| formula | symmetry | case | lab value | functional | remark | result |
|---|---|---|---|---|---|---|
| orthorhombic tridymite (O<sub>2</sub>Si) | C222<sub>1</sub>, orthorhombic | (110) surface, film thickness 4.4 Å | O2Si (amorphous): electron affinity = 0.9 eV (300 K, approximate) | HSE06@PBE | - | E<sub>vac</sub> − E<sub>CBM</sub> 2.49 eV |
| rhombohedral CrCl3 | R-3 | - | saturation moment per atom = 0.75 μB (rhombohedral low-temperature phase, in a saturating field, 2 K, magnetization) | optB88-vdW | - | magnetization M 0.75 μ_B/atom |
| tetragonal AlBr<sub>2</sub>Cl<sub>4</sub>Cs<sub>2</sub>In | I4/mmm, tetragonal | - | - | DFT-PBE | - | average volume per atom 33.9 Å³/atom |
| hexagonal Bi<sub>2</sub>CuZr<sub>6</sub> | P-62m, hexagonal | Hf<sub>Zr</sub> defect (11-fold site), x_Hf = 16.7% | - | DFT-PBE | - | length of lattice vector a 7.842 Å; length of lattice vector c 3.793 Å; mean dopant–neighbour distance over the 11 closest atoms 3.217 Å; relative change in volume per atom -0.304 % |
| hexagonal Se<sub>2</sub>Ta | P6<sub>3</sub>/mmc, hexagonal | - | - | rev-vdW-DF2 | doubtful | DOS near E<sub>F</sub> (about ±0.4 eV) 0.655 states/eV per atom |
| SrCaScRuO6 | R3 | - | - | DFT-PBE | - | average volume per atom 12.7 Å³/atom |
| orthorhombic AuCoFe<sub>2</sub> | Pmmm, orthorhombic | (110) surface, film thickness 4.3 Å | - | DFT-PBEsol | - | DOS near E<sub>F</sub> (about ±0.2 eV) 1.061 states/eV per atom; near-E<sub>F</sub> spin polarization -70.23 %; max. atomic spin moment m<sub>s</sub> 2.761 Bohr magnetons |
| monoclinic CoPt<sub>2</sub>Rh | C2/m, monoclinic | (010) surface, film thickness 5.4 Å | - | DFT-PBEsol | - | DOS near E<sub>F</sub> (about ±0.2 eV) 1.685 states/eV per atom; near-E<sub>F</sub> spin polarization -21.80 %; max. atomic spin moment m<sub>s</sub> 2.095 Bohr magnetons |
| monoclinic NbP<sub>2</sub>Ta | Pc, monoclinic | (010) surface, film thickness 4.7 Å | - | DFT-PBEsol | - | E<sub>vac</sub> − E<sub>F</sub> 4.66 eV |
| HfSnS2Se2 | Pm | neutral Hf interstitial, 24-atom cell | - | PBE+D3(BJ) | - | maximum change in position of a host atom 0.404 Å |
| monoclinic CoGeNiSi | P2<sub>1</sub>/m, monoclinic | (010) surface, film thickness 9.8 Å | - | DFT (LDA) | - | DOS near E<sub>F</sub> (about ±0.2 eV) 0.473 states/eV per atom |
| monoclinic Ir<sub>3</sub>O<sub>8</sub>Rh | P2/m, monoclinic | neutral v<sub>Ir</sub> defect (site 1 of 2), 24-atom simulation cell | - | DFT-PBE | - | mean radial displacement of the defect's first coordination shell (positive outward) 0.127 Å; maximum change in position of a host atom 0.170 Å |
| rhombohedral Al<sub>2</sub>CS | R3m, rhombohedral | (11-20) surface, film thickness 5.2 Å | - | PET-MAD-S 1.6+D3(BJ) (machine-learned potential) | - | surface energy 1.58 J/m2 |
| orthorhombic GeNi<sub>2</sub>SiSr<sub>2</sub> | Pmm2, orthorhombic | neutral v<sub>Ni</sub> defect (next to 1 Ge and 2 Si), 24-atom cell, chemical potentials of the pure elements | - | DFT (r2SCAN) | doubtful: it includes the strain energy of another functional's geometry | formation energy E<sub>f</sub> 0.96 eV |
| orthorhombic MoTi | Cmmm, orthorhombic | (010) surface, film thickness 9.3 Å | - | WC | doubtful: it includes the strain energy of another functional's geometry | surface energy 2.35 J/m2 |
| cubic Ge<sub>3</sub>N<sub>4</sub> | I-43d, cubic | - | - | PBE0 | - | theoretical maximum bandgap in the neighbourhood of the Fermi energy 4.035 eV; theoretical electronic gap between occupied and empty levels 4.035 eV |
| trigonal Al<sub>2</sub>PSb | P3m1, trigonal | (11-20) surface, film thickness 18.4 Å | - | HSE06@PBE | - | E<sub>vac</sub> − E<sub>CBM</sub> 3.63 eV |
| orthorhombic Mg<sub>2</sub>S<sub>3</sub>Sn | Immm, orthorhombic | (010) surface, film thickness 13.7 Å | - | DFT-PBE | doubtful: it includes the strain energy of another functional's geometry | surface energy 0.15 J/m2 |
| orthorhombic Co<sub>2</sub>NiRuSi<sub>8</sub> | Pmm2, orthorhombic | - | - | GFN1-xTB (tight binding) | - | isotropic shear modulus μ (Hill approximation) 30.55 GPa; VRH-averaged elastic modulus E 85.43 GPa; Γ-point frequency of the computational cell's topmost phonon branch 402.2 1/cm |
| hexagonal O<sub>3</sub>W | P6/mmm, hexagonal | (11-20) surface, film thickness 5.0 Å | - | DFT (r2SCAN) | - | mean NN distance 1.807 Å; film thickness measured between the outermost atomic centers 5.074 Å; shortest interatomic distance d<sub>min</sub> 1.722 Å |
| hexagonal CuNb | P6<sub>3</sub>/mmc, hexagonal | (10-10) surface, film thickness 3.4 Å | - | PET-OMat-S (machine-learned potential) | - | surface energy 1.77 J/m2 |
| rhombohedral Si<sub>2</sub>TaTi | R-3m, rhombohedral | neutral v<sub>Si</sub> defect, 28-atom cell, chemical potentials of the pure elements | - | LAK | doubtful: it includes the strain energy of another functional's geometry | formation energy E<sub>f</sub> 1.15 eV |
| orthorhombic CHfN<sub>2</sub>Ti<sub>2</sub> | Imm2, orthorhombic | - | - | DFT-PBE | doubtful: it includes the strain energy of another functional's geometry | E<sub>f</sub> -1.47 eV/atom |
| InAgTe2 | P-421m | (100) surface, 14.7 Å film | - | DFT-PBE | - | valence band maximum below the vacuum level 5.11 eV |
| hexagonal GeMnNi | P6<sub>3</sub>/mmc, hexagonal | (11-20) surface, film thickness 6.1 Å | - | DFT (LDA) | - | magnetization M 1.19 μ_B/atom |
| tetragonal LiSbTe<sub>2</sub> | P-42<sub>1</sub>m, tetragonal | (100) surface, film thickness 14.6 Å | - | DFT-PBEsol | - | valence band maximum below the vacuum level 4.93 eV |
| tetragonal Cd<sub>3</sub>SSe<sub>2</sub> | I-4m2, tetragonal | (100) surface, film thickness 8.6 Å | - | r2SCAN+D3(BJ) | - | E<sub>vac</sub> − E<sub>CBM</sub> 4.21 eV |
| orthorhombic GeHfO<sub>8</sub>Sn<sub>2</sub> | Immm, orthorhombic | neutral v<sub>O</sub> defect (next to 1 Ge and 2 Sn), 24-atom simulation cell | - | DFT-PBEsol | - | mean radial displacement of the defect's first coordination shell (positive outward) -0.020 Å; maximum change in position of a host atom 0.193 Å |
| cubic BrRb | Pm-3m, cubic | (110) surface, film thickness 16.8 Å | - | PET-MAD-S 1.6 (machine-learned potential) | - | surface energy 0.19 J/m2 |
| rhombohedral Al<sub>2</sub>InO<sub>6</sub>Sc | R3, rhombohedral | Hf<sub>Sc</sub> defect, 1 of 4 replaced | - | MACE-MPA-0 (machine-learned potential) | - | energy of substitution 0.18 eV |
| trigonal HfSe<sub>4</sub>Zr | P-3m1, trigonal | neutral v<sub>Se</sub> defect (next to 3 Hf), 24-atom simulation cell | - | PBE+D3(BJ) | doubtful: the moment doesn't fit the electron count, so bands are partly filled on this k-mesh | cell spin magnetic moment 1.147 Bohr magnetons; max. atomic spin moment m<sub>s</sub> 0.134 Bohr magnetons |
| InGaS2 | R3m | sheet, 1 layer | - | DFT (LDA) | - | theoretical VBM–CBM gap 2.23 eV |